Computed values

Calculations on β-gallium selenide (starting from the P63/mmc structure) with PBE+D3(BJ) yield an atomic volume of 24.6 Å3/atom. In experiments on GaSe (P63/mmc), the volume is 24.24 Å³/atom (diffraction).
Calculations on monoclinic tungsten molybdenum nitride (WMo3N4) (C2/m) (ε_[010] = -1.5%, uniaxial) with DFT-PBEsol yield a near-Fermi-level density of states (DOS, window half-width ≈ 0.2 eV) of 0.440 states/eV per atom, an energy difference ΔE with respect to the unstrained lattice of 3.898 meV atom⁻¹ and a uniaxial tensile stress (negative in compression) of -8.170 GPa.
Calculations on MgSnO3 (C2/m) with DFT-PBE (remark: doubtful: it includes the strain energy of another functional's geometry) yield a formation energy of -1.86 eV per atom.
Calculations on tetragonal magnesium oxide (P4/nmm) with DFT-HSE06 yield a calculated minimum vertical band gap of 3.209 eV. In experiments on MgO (Fm-3m), the band gap is 7.7 eV (direct, optical).
With SevenNet-l3i5 (machine-learned potential), we obtain for monoclinic indium aluminum nitride (InAl2N3) (Cc) (-1.5% biaxial strain parallel to (001)) an energy difference ΔE with respect to the unstrained lattice of 6.118 meV atom⁻¹ and a half-trace of the in-plane stress tensor (compression negative) of -5.487 GPa.
With AM05, we obtain for monoclinic titanium vanadium oxide (TiVO4) (P2_1/c) a near-Fermi-level density of states (DOS, window half-width ≈ 0.4 eV) of 0.436 states/eV per atom, an electron spin polarization in an energy window around EF of 83.16 % and a largest atomic spin magnetic moment of 0.921 Bohr magnetons.
With DFT-PBE, we obtain for cubic Ga8P7As (F-43m) (+1.5% biaxial strain parallel to (111)) an atomic volume of 21.7 Å3/atom.
Calculations on tetragonal hafnium cobalt nickel silicide (HfCoNiSi2) (I-4m2) with PET-OMat-S (machine-learned potential) yield a formation energy of -0.74 eV per atom.
Calculations on hexagonal Ca2SeTe (P-6m2) with PET-OMat-S (machine-learned potential) yield an atomic volume of 30.0 Å3/atom.
Calculations on trigonal Ga3As2Sb (P3m1) (with the lattice vectors of In3As2Sb) with DFT-r2SCAN yield an elastic constant C33 of 60.25 GPa, an elastic constant C44 of 26.32 GPa, a Voigt-Reuss-Hill Poisson ratio ν_VRH of 0.004, an isotropic aggregate VP of 3.572 km/s, a polycrystalline shear wave velocity of 2.521 km/s and a Debye temperature from elastic constants of 259.9 K.
Calculations on monoclinic AlNbO4 (C2/m) (-1.2% uniaxial strain along [100]) with LAK yield an energy difference ΔE with respect to the unstrained lattice of 1.507 meV atom⁻¹ and a uniaxial tensile stress (negative in compression) of -2.863 GPa.
With SevenNet-0 (machine-learned potential), we obtain for trigonal cobalt nickel silicide (Co2NiSi6) (P-3m1) (-2.4% biaxial strain parallel to (0001)) an atomic volume of 12.8 Å3/atom.
Calculations on Al3BN4 (P3m1) with DFT (LDA) yield an a of 2.963 Å, a unit-cell parameter c of 9.578 Å, a crystal density of 3.370 g/cm^3, an avg. NN distance rNN of 1.745 Å, a shortest center-to-vertex distance in the B coordination polyhedron of 1.507 Å and a longest B bond length in the first coordination shell of 1.507 Å.
Calculations on hexagonal W2TaCN2 (P-6m2) with DFT-PBEsol yield a crystal density of 15.76 g/cm^3, an avg. NN distance rNN of 2.190 Å, an a of 2.898 Å, a unit-cell parameter c of 8.523 Å and a ⟨d⟩ from the W site to its 6 NNs of 2.186 Å.
With DFT-PBEsol, we obtain for tetragonal Co2La2O3Se2 (I4/mmm) (ferromagnetic configuration) a formation energy of -1.92 eV per atom.
Calculations on B2 cobalt aluminide with DFT-PBEsol yield a formation energy of -0.63 eV per atom. Experimentally, it has a formation enthalpy of -110 kJ/mol (thermochemical measurement).